NixMg1−xO (x = 0.625) (Fm-3m), chemically disordered alloy by HSE06 hybrid DFT → calculated energy gap 4.77 eV
(BixSb1−x)2MgO6 (x = 0.75) (P4_2/mnm), chemically disordered alloy by HSE06 hybrid DFT → calculated energy gap 1.34 eV
Hf3 O8 Ti1 (P-1) by r2SCAN meta-GGA → calculated energy gap 3.32 eV
SixNb1−xC (x = 0.933) (F-43m), chemically disordered alloy by HSE06 hybrid DFT → calculated energy gap 0.54 eV
HfxZr1−xSe3 (x = 0.25) (P2_1/m), chemically disordered alloy by HSE06 hybrid DFT → calculated energy gap 1.03 eV
CuHgSeBr (Pmma) by r²SCAN+rVV10 → calculated energy gap 0.87 eV
Ni2Si0.625Ge0.375O4 (Fd-3m), chemically disordered alloy by HSE06 hybrid DFT → calculated energy gap 4.61 eV
Ga1 In3 N4 (Cm) by r2SCAN meta-GGA → calculated energy gap 0.33 eV
wurtzite InN (P63mc) by r2SCAN meta-GGA → calculated energy gap 0.07 eV; vs measured: band gap = 0.7 eV (photoluminescence)
HfTiN2 (R-3m) by r2SCAN meta-GGA → calculated energy gap 0.00 eV
Sr3V0.25Ti1.75O7 (I4/mmm), chemically disordered alloy by HSE06 hybrid DFT → calculated energy gap 2.60 eV
Cu2ZnSn0.875Ge0.125S4 (I-4), chemically disordered alloy by HSE06 hybrid DFT → calculated energy gap 1.37 eV
MgTe1−xSex (x = 0.756) (F-43m), chemically disordered alloy by HSE06 hybrid DFT → calculated energy gap 3.09 eV
SrxCa1−xV3O7 (x = 0.25) (Pnma), chemically disordered alloy by HSE06 hybrid DFT → calculated energy gap 3.83 eV
Mo1 S1 Te1 (P6_3mc) by r²SCAN+rVV10 → calculated energy gap 0.60 eV
CdxZn1−xTe (x = 0.371) (F-43m), chemically disordered alloy by HSE06 hybrid DFT → calculated energy gap 1.97 eV